DFT results

Compound; Symmetry; Case; Functional; Remark; Result; experiment
Bi3SbTe6; P21/m; -; HSE; -; "calculated direct gap Eg^dir 1.01 eV; calculated Eg^SOC 0.55 eV"; -
inverse Heusler Mn₂RuSi; -; -; r²SCAN; -; ΔEf -0.37 eV per atom; -
hexagonal Hf₃N₂; P6₃mc; -; r²SCAN+rVV10; -; magnetization M 0.00 Bohr magnetons per atom; -
monoclinic Tl₃AgTe₂; P2₁/c; -; r²SCAN+rVV10; -; volume 30.7 Å3/atom; volume = 30.15 Å³/atom (diffraction)
triclinic Na₂Cu₃Ge₄O₁₂; P1̄; -; r²SCAN; the magnetic order is undecided; "maximum local moment m_max 0.68 μB; net magnetization 0.05 T; min(E_non-FM) − EFM -24 meV per magnetic atom"; -
monoclinic Ac₇Rh₅; C2/m; -; r²SCAN; -; ΔEf -0.66 eV per atom; -
AlB2-type niobium diboride; -; -; r²SCAN; -; volume 9.2 Å3/atom; -
monoclinic La₃Au₄In₇; C2/m; (112)-oriented surface; r²SCAN; -; adsorption energy of the undissociated NH₃ molecule with the r²SCAN meta-GGA -1.04 eV; -
monoclinic SnGe₂O₆; C2; -; r²SCAN; -; "G 16 GPa; Young's modulus 42 GPa"; -
1T-hafnium diselenide; P3̄m1; -; DD-r²SCANH with spin-orbit coupling; -; calculated energy band gap 1.18 eV; band gap = 1.13 eV (CdI2 type, indirect, optical absorption)
monoclinic KHTeOF₄; P2₁; (001)-oriented surface; r²SCAN+rVV10; -; specific surface energy 0.19 J m-2; -
hexagonal Ca₅Ni₉As₇; P6̄; (101̄0)-oriented surface; the study of adsorption in HSE06 (starting from r²SCAN's structures); -; Ead of H using HSE06 -0.56 eV; -
tetragonal ZrPd₆Bi; P4/mmm; -; r²SCAN+rVV10; -; calculated energy band gap 0.00 eV; -
rhombohedral perovskite LaCuO₃; -; -; r²SCAN+U; -; volume 11.5 Å3/atom; volume = 11.54 Å³/atom (diffraction)
orthorhombic Ba₃Pt₄Bi₄; Immm; (011)-oriented surface; r²SCAN; perhaps lowered by a distortion; specific surface energy 0.56 J m-2; -
monoclinic BeSnAsP; Cc; Sb_Sn; the study of a defect (r²SCAN, along one configuration coordinate); -; full width at half-maximum (FWHM) of the defect-related PL band at 300 K 0.16 eV; -
orthorhombic YFeH₄; Cmcm; (010)-oriented surface; r²SCAN; on (010), next to Fe, H and Y; "r2SCAN activation energy for dissociation of adsorbed H₂ 1.45 eV; ΔE‡_diss from H₂(g) (r²SCAN) 1.327 eV; H₂ dissociation TS energy (r2SCAN) 1.33 eV"; -
SrLaMnTaO6; Pc; -; r²SCAN; -; "maximum local moment m_max 4.16 μB; net magnetization 0.00 T; min(E_non-FM) − EFM -9 meV per magnetic atom"; -
monoclinic Y₂O₂(O₂); C2/m; Hᵢ; the study of a defect in HSE06 (with r²SCAN's lattice and size correction); -; "HSE06 donor ionization energy 3.67 eV; HSE06 defect acceptor level above the VBM 1.98 eV; HSE06 depth of the defect's deepest level from the nearer band edge 1.98 eV; HSE06 formation energy of H_i⁺ at the VBM (H₂ gas reference) -1.23 eV"; -
full-Heusler Sr₂AuBi; -; -; r²SCAN; -; lowest antisite pair formation energy 1.46 eV; -
Nb3B4; Immm; -; GGA-PBEsol; -; ΔEf -0.85 eV per atom; -
AgTe2; Pa-3; (210) surface; r²SCAN+rVV10; -; specific surface energy 0.44 J m-2; -
tetragonal BaPtAuSn₂; P4/nmm; (201)-oriented surface; r²SCAN; -; E_vac − EF 3.49 eV; -
rhombohedral Sc₂NS; R3̄m; (101̄4)-oriented surface; the study of adsorption in HSE06+D4 (starting from r²SCAN's structures); -; "H* adsorption energy ΔE_ads (hybrid DFT, HSE06+D4) -0.25 eV; Cl* adsorption energy ΔE_ads (hybrid DFT, HSE06+D4) -2.37 eV; E_ads(H) − E_ads(Cl) (HSE06+D4) 2.12 eV"; -
monoclinic Sc₆As₅Se; C2/m; -; r²SCAN+rVV10; -; volume 20.3 Å3/atom; -
cubic yttrium iridate; Fd3̄m; -; r²SCAN; -; volume 11.9 Å3/atom; -
rhombohedral ordered MgSe₀.₈S₀.₂; R3̄m; -; r²SCAN+rVV10; -; ΔEf -1.51 eV per atom; -
Sr5Cu2O8; I4/mmm; (211) surface; r²SCAN; on (211), next to O and Sr; "ΔE‡_diss from H₂(g) (r²SCAN) 0.137 eV; r2SCAN activation energy for dissociation of adsorbed H₂ 0.27 eV; H₂ dissociation TS energy (r2SCAN) 0.14 eV; r²SCAN co-adsorption energy of adjacent H₂ fragments -0.07 eV"; -
BiIn4Te3; I4/mmm; -; r²SCAN+rVV10; -; "Wulff shape elongation 1; particle flatness (Wulff model) 1.04; ⟨γ⟩_Wulff 0.453 J m-2; formation energy ΔEf for a 5 nm crystallite -0.204 eV per atom; degree of sphericity of the equilibrium crystal habit 0.92"; -
RbNaO; P4/nmm; -; HSE; -; calculated direct gap Eg^dir 3.94 eV; -
cubic Ni₈Pd₃As₄; Fm3̄m; -; GGA-PBEsol; -; volume 12.2 Å3/atom; -
tetragonal Fe₂Co₂Al₇; I4/mmm; -; r²SCAN; the magnetic order is undecided; magnetization M 0.00 Bohr magnetons per atom; -